Simulation summary

[PBEsol] LaAsP2 (space group C2/m): atomic volume = 20.6 A^3/atom
[PBE] Ca2ZrSnO6 (space group P4/mmm): atomic volume = 14.0 A^3/atom
[PBEsol] PtSi (space group P63/mmc): atomic volume = 15.7 A^3/atom [observed: PtSi (Pnma): volume = 14.95 Å³/atom (diffraction)]
[PBE] MnZn5O6 (space group Cm) (remark: not the ground state): atomic volume = 12.5 A^3/atom